r²SCAN run on ZnP2 in Pna2_1, under 10 GPa finished: volume per atom = 18 Å^3/atom [expt.: ZnP2 (P41212) at ambient pressure: volume = 19.99 Å³/atom (diffraction)]